Simulation summary

formula & space group & case & theory & remark & V/N [Å³/atom] & lab value \\
\hline
ordered Ga$_{0.5}$Al$_{0.5}$P & P$\bar{4}$m2 & - & optB88-vdW & - & 20.9 & - \\
HfZr2O6 & I4/mmm & - & PBE & - & 11.1 & - \\
Sn2HfS6 & P-3m1 & -3% biaxial strain in the (0001) plane & r2SCAN+D3(BJ) & - & 21.7 & - \\
Fe4SnGe7 & Amm2 & +2% biaxial strain in the (100) plane & SevenNet-l3i5 (machine-learned potential) & - & 15.4 & - \\
KF & Fm$\bar{3}$m & +2.4% isotropic strain within the (001) plane & r²SCAN & - & 19.5 & unstrained KF (Fm-3m): volume 19.11 Å³/atom (diffraction) \\
zinc-blende NiO & - & - & rigid-ion Morse (force field) & - & 11.9 & NiO (Fm-3m): volume 9.11 Å³/atom (diffraction) \\
NiAs$_{2}$ & C2/c & - & PBE & - & 18.0 & NiAs2 (Pnnm): volume 16.29 Å³/atom (diffraction) \\
SnCdO2 & P4mm & - & rVV10 & - & 17.9 & - \\
diaspore (HAlO$_{2}$) & Pnma & - & rSCAN & - & 7.3 & volume 7.38 Å³/atom (diffraction) \\
β-SrCN$_{2}$ & R$\bar{3}$m & - & MACE-MPA-0 (machine-learned potential) & - & 17.7 & volume 17.12 Å³/atom (293 K, diffraction) \\
ordered PtSSe$_{0.5}$Te$_{0.5}$ & Cm & ε_[100] = -2%, uniaxial & PET-OMat-S (machine-learned potential) & doubtful: it relaxed to a cell whose proportions differ from the given one's by over 8% & 21.5 & - \\
2H-SiC & P63mc & -1% uniaxial strain along [1-100] & MEAM (force field) & - & 10.3 & unstrained SiC (P63mc): volume 10.34 Å³/atom (diffraction) \\
AuAlSe2 & Pmn21 & +1.2% uniaxial strain along [100] & PBE+D3(BJ) & - & 23.3 & - \\
ThB$_{12}$ & Fm$\bar{3}$m & -1.2% isotropic strain within the (111) plane & r²SCAN & - & 8.3 & - \\
ordered ScIn$_{0.5}$Ga$_{0.5}$O$_{3}$ & R3 & - & r2SCAN+D3(BJ) & - & 11.3 & - \\
LaAlO3 & Imma & - & PBE & - & 11.1 & LaAlO3 (Pm-3m): volume 11.11 Å³/atom (diffraction) \\